| Compound | Symmetry | Case | experiment | Theory | Remark | Result |
|---|---|---|---|---|---|---|
| B1 lithium fluoride | - | P = 5 GPa | LiF (Fm-3m) at ambient pressure: volume = 8.17 Å³/atom (diffraction) | WC | - | volume 7.8 Å³/atom |
| PbGe | R3m | - | - | MACE-MPA-0 (machine-learned potential) | - | volume 32.3 Å³/atom |
| SiGe | I-4m2 | - | - | DFT (PBEsol) | - | density of states within about 0.2 eV of the Fermi level 0.362 states/eV per atom; mean Fermi velocity 13.16 10⁵ m/s |
| GeSiC₂ | R3m | -0.5% equibiaxial strain in (112̄0) | - | DFT (PBEsol) | - | volume 11.0 Å³/atom |
| HfSnZr₂O₆Te₂ | Fmm2 | - | - | DFT (PBEsol) | - | energy of formation -2.31 eV/atom |
| Lu2Fe21B6 | Fm-3m | - | - | DFT (PBE) | - | energy of formation -0.20 eV/atom |
| Bi2Fe2Ni2O9 | P21/c | - | - | PBE+U | - | largest spin moment on one atom 4.270 μB |
| yttrium borate | Pm3̄m | - | - | DFT (PBEsol) | - | hole mass (harmonic mean over directions) 0.690 m_e |
| MgSnO₂ | P4mm | P = 2 GPa | - | PBE+D3(BJ) | - | hole mass (harmonic mean over directions) 0.844 m_e |
| Cd₂HgS₂Se | P3m1 | - | - | PBE0@PBE | - | calculated smallest direct gap 1.604 eV |
| ZrMo₃S₈ | Pmm2 | - | - | DFT-LDA | doubtful: the average over energy may be far from the value at the Fermi level itself, and can even change the other way | density of states within about 0.4 eV of the Fermi level 0.311 states/eV per atom |
| Mn₂ZrTiO₆ | R3 | uniaxially strained by +1.5% along [11̄00] | - | DFT (PBEsol) | doubtful | mean electron mass 2.13 m_e |
| orthorhombic zinc silicon nitride | - | applied [010]–[001] shear of +4.5% | - | DFT (PBE) | - | mean electron mass 0.32 m_e |
| Cd₂AsBr | P3m1 | - | - | PBE+D3(BJ) | - | energy of formation -0.21 eV/atom |
| Cd₅Zn₅S₂Te₈ | Cm | +2% equibiaxial strain in (100) | - | MACE-MPA-0 (machine-learned potential) | - | volume 32.0 Å³/atom |
| WAs₂O₇ | P2₁/c | +2.4% equibiaxial strain in (010) | - | HSE06@PBE | - | calculated band gap 4.16 eV |
| Nb₄VN₅ | P6̄m2 | (0001) plane strained biaxially by +2%, remaining dimensions unchanged | - | PET-OMat-S (machine-learned potential) | - | energy relative to the unstrained cell 18.71 meV/atom; mean in-plane stress, positive in tension 13.41 GPa |
| GeSi₂O₆ | C222 | - | - | DFT (PBE) | - | mean electron mass 0.54 m_e |
| Al₃SbAs₂ | P3m1 | - | - | PW91 | - | mean electron mass 0.11 m_e |
| ZrNbN₂ | Pmm2 | in the TaNbN₂ lattice | - | DFT (PBEsol) | - | mean distance to the nearest neighbour 2.193 Å; mean distance from the Zr site to its 6 nearest neighbours 2.242 Å |
| Ba₄Ti₃O₁₀ | Cmce | uniaxially strained by +1.2% along [010] | - | DFT (PBEsol) | - | energy relative to the unstrained cell 1.100 meV/atom; uniaxial stress, positive in tension 2.394 GPa |
| TiCo₂Mn | Fm3̄m | - | - | PET-OMat-S (machine-learned potential) | without LO-TO splitting | top optical phonon 253 cm-1 |
| indium tantalate | Cmmm | - | - | mBJ | - | mean electron mass 0.96 m_e |
| strontium lanthanum gallate | I4mm | - | - | DFT (PBEsol) | - | volume 13.2 Å³/atom |
| CoNiSi₂ | P2₁ | uniaxially strained by -1.2% along [100] | - | PET-OMAD-S (machine-learned potential) | - | energy relative to the unstrained cell 1.153 meV/atom; uniaxial stress, positive in tension -2.901 GPa |
| As2Se3 | C2/m | -1% biaxial strain in the (100) plane | - | PBE+D3(BJ) | without LO-TO splitting | top optical phonon 244 cm-1 |
| Nb2S3Se | P3m1 | -1% biaxial strain in the (0001) plane | - | PBE+D3(BJ) | - | density of states within about 0.2 eV of the Fermi level 0.868 states/eV per atom; energy relative to the unstrained cell 2.927 meV/atom; mean in-plane stress, positive in tension -2.316 GPa |
| PbCdS₂ | P3m1 | P = 0.5 GPa | - | CHGNet 0.3.0 (machine-learned potential) | - | volume 29.5 Å³/atom |
| As2Te3 | - | sheet, +1.5% uniaxial strain along a shortest lattice vector | - | HSE06 hybrid DFT | - | electron affinity 4.11 eV |
| Ta₃V₇C₆ | P6̄2m | - | - | DFT (PBE) | doubtful: it includes the strain energy of another functional's geometry | energy of formation -0.24 eV/atom |
| In₃GaSe₃S | P3m1 | - | - | r2SCAN+rVV10 | - | bulk modulus 29 GPa |
| Co₅Ni₃SiGe₃ | P3m1 | - | - | PET-OMat-S (machine-learned potential) | - | energy of formation -0.22 eV/atom |